Computed values

MgBeTe2 in I-42d by HSE06, of the electrons alone, at long wavelengths → birefringence 0.017, refractive index 2.439
Na2TiF6 in P321 by r²SCAN, of the electrons alone, at long wavelengths → birefringence 0.011, refractive index 1.443 [experiment: refractive index = 1.412 (at 589 nm, least principal value)]
Ca2BiBr in R-3m by r²SCAN, of the electrons alone, at long wavelengths → birefringence 0.293, refractive index 2.565
CuBe2GaTe4 in I-42m by HSE06, of the electrons alone, at long wavelengths → birefringence 0.016, refractive index 2.822
K2TiO3 in Cmcm by HSE06, of the electrons alone, at long wavelengths → birefringence 0.154, refractive index 1.718
hieratite (K2SiF6) by r²SCAN, of the electrons alone, at long wavelengths → birefringence 0.000, refractive index 1.376 [experiment: refractive index = 1.34 (at 589 nm)]